Calculated properties

InMnP (space group P4/nmm, No. 129) (fixed MgMnP cell) was studied in r²SCAN, where its frequency of the lowest Γ-point optical mode (negative values denote imaginary frequencies) equals 84.59 cm-1.

Within GGA-PBEsol, Al5AsSb4 (space group I-4m2, No. 119) (remark: doubtful) is found to have a static dielectric constant κ of 13.

In4PAs2Sb (space group P-42m, No. 111) was studied in LDA, where its modulus of rigidity (Hill average) equals 26.72 GPa, its Young's modulus E in the Hill approximation equals 69.64 GPa, its C11 equals 82.91 GPa, its C12 equals 46.90 GPa, its C13 equals 47.10 GPa and its C33 equals 82.19 GPa.

Within r2SCAN+rVV10, BN (space group Fmm2, No. 42) (under biaxial strain of -2% in the (010) plane) is found to have a lattice constant a of 2.454 Å, a b of 6.518 Å, a lattice constant c of 4.243 Å, a crystal density of 2.429 g/cc, a nearest-neighbor distance averaged over all atoms of 1.415 Å and a d_min(B–first shell) of 1.415 Å. Experiment gives unstrained BN (cubic, F-43m) a density of 3.48 g/cm³ (theoretical full density).

Within HSE06, Ca3AuAl3Si2 (space group P-62m) is found to have a calculated band gap of 0.0 eV.

MgCd4Se2Te3 (space group R3m) (at 2 GPa) was studied in HSE06, where its calculated direct gap Eg,dir equals 1.279 eV.

Pd4AgAl5 (space group P4/mmm) was studied in HSE06, where its enthalpy of formation equals -0.8 eV/atom.

Sr2PbO4 (space group P21/m, No. 11) was studied in revPBE0, where its frequency of the lowest Γ-point optical mode (negative values denote imaginary frequencies) equals -57.48 cm-1.

Within rev-vdW-DF2, ZrTiTe4 (space group C2/m, No. 12) ([100] axis strained uniaxially by -1.2%) is found to have a calculated band gap of 0.0 eV.

GeSiO4 (space group Cmmm) (-1% biaxial strain in the (001) plane) was studied in GGA-PBEsol (remark: without LO-TO splitting), where its ω_max(Γ) equals 892 cm-1.

Y2Ir2Cu (space group Immm, No. 71) (ε = -4.5% along [010], all other strain components zero) was studied in HSE06, where its density of states N(E) averaged over approximately EF ± 0.2 eV equals 0.461 states/eV per atom, its E(ε) − E(0) equals 27.43 meV/atom and its stress along the uniaxial loading direction (positive for tension) equals -10.49 GPa.

In2AlNSb2 (space group P3m1, No. 156) (P = 2 GPa) was studied in r2SCAN-L, where its average volume per atom equals 25 Å^3/atom.

Within HSE06+D3, Li2ZrCl6 (space group R-3) is found to have a calculated direct gap Eg,dir of 5.101 eV.

Within HSE06, zircon ScVO4 is found to have a lattice constant a of 6.775 Å, a lattice constant c of 6.098 Å, a crystal density of 3.794 g/cc, a nearest-neighbor distance averaged over all atoms of 1.764 Å and an average bond length from Sc to its 8 closest atoms of 2.247 Å. In the lab, it shows a = 6.788, c = 6.139 Å (296 K, diffraction) and a density of 3600 kg/m³, or 3.6 g/cm³.

Within r²SCAN, Ti6Si2P (space group P-62m) (on the lattice of Ti6Ga2P) is found to have a nearest-neighbor distance averaged over all atoms of 2.588 Å and a mean bond length between the Si site and its 9 nearest neighbours of 2.691 Å.

Ta3Ru (space group P4/mmm) was studied in r2SCAN+SOC, where its enthalpy of formation equals -0.3 eV/atom.